{"compound": "Si₃KrO₆", "space_group": "I4₁/amd, tetragonal", "method": "r2SCAN meta-GGA", "volume [Å³/atom]": 15.6}
{"compound": "Ti₄H₇", "space_group": "P-43m, cubic", "method": "r2SCAN meta-GGA", "volume [Å³/atom]": 7.6}
{"compound": "BaMg₂P₂", "space_group": "P-3m1, trigonal", "method": "LAK", "volume [Å³/atom]": 25.4}
{"compound": "Ba6Pt11Si3", "space_group": "P3m1", "system": "no spin", "method": "r2SCAN meta-GGA", "volume [Å³/atom]": 23.0}
{"compound": "LaF₃", "space_group": "Pnma, orthorhombic", "method": "r2SCAN meta-GGA", "volume [Å³/atom]": 14.3, "experiment": "LaF3 (P-3c1): volume 13.74 Å³/atom (diffraction)"}
{"compound": "Eu2IrH5", "space_group": "I4mm", "method": "r2SCAN meta-GGA", "volume [Å³/atom]": 13.2}
{"compound": "Gd2AsF3", "space_group": "P-3m1", "method": "r2SCAN meta-GGA", "volume [Å³/atom]": 15.7}
{"compound": "KCuBr₃", "space_group": "P2₁/c, monoclinic", "method": "r2SCAN+rVV10", "volume [Å³/atom]": 27.2}
{"compound": "NaTi₂S₄", "space_group": "R-3m, rhombohedral", "method": "r2SCAN meta-GGA", "volume [Å³/atom]": 19.1}
{"compound": "TlTe", "space_group": "P6₃/mmc, hexagonal", "method": "r2SCAN+rVV10", "volume [Å³/atom]": 36.9, "experiment": "TlTe (I4/mcm): volume 32.37 Å³/atom (diffraction)"}
{"compound": "SrBeGe₂S₆", "space_group": "I4/mcm, tetragonal", "method": "r2SCAN meta-GGA", "volume [Å³/atom]": 23.9}
{"compound": "Ca₂Ir₂In", "space_group": "C2/c, monoclinic", "method": "r2SCAN meta-GGA", "volume [Å³/atom]": 22.4}
{"compound": "Mn2VAl", "space_group": "Fm-3m", "method": "r2SCAN meta-GGA", "volume [Å³/atom]": 13.9}
{"compound": "Na2LiAlH6", "space_group": "Fm-3m", "method": "r2SCAN meta-GGA", "volume [Å³/atom]": 9.7}
{"compound": "BiUO4", "space_group": "R-3m", "method": "r2SCAN+U", "volume [Å³/atom]": 13.7}
{"compound": "CoO₂H", "space_group": "R-3m, rhombohedral", "system": "spin polarization neglected", "method": "r2SCAN meta-GGA", "volume [Å³/atom]": 7.6, "experiment": "CoO2H (P63/mmc): volume 7.77 Å³/atom (diffraction)"}
{"compound": "LaInBr₄", "space_group": "P2/c, monoclinic", "method": "optB86b-vdW", "volume [Å³/atom]": 34.4}
{"compound": "TlCa₂AsTe₄", "space_group": "Cm, monoclinic", "method": "r2SCAN meta-GGA", "volume [Å³/atom]": 32.2}
{"compound": "PaPtGe", "space_group": "Cm, monoclinic", "system": "spin polarization neglected", "method": "r2SCAN meta-GGA", "volume [Å³/atom]": 19.9}
{"compound": "Rb4CoO2F3", "space_group": "P21", "method": "r2SCAN meta-GGA", "volume [Å³/atom]": 21.2}
{"compound": "Li₂ScTl", "space_group": "P4/nmm, tetragonal", "method": "r2SCAN meta-GGA", "volume [Å³/atom]": 20.2}
{"compound": "Fe2O3", "space_group": "Cm", "method": "PBE+U", "volume [Å³/atom]": 11.5, "experiment": "Fe2O3 (R-3c): volume 10.06 Å³/atom (diffraction)"}
{"compound": "Cl₂·H₂O", "space_group": "P2₁, monoclinic", "method": "r2SCAN meta-GGA", "volume [Å³/atom]": 17.9}
{"compound": "HfF₄", "space_group": "I4/mmm, tetragonal", "method": "r2SCAN meta-GGA", "volume [Å³/atom]": 13.2, "experiment": "HfF4 (C2/c): volume 11.89 Å³/atom (diffraction)"}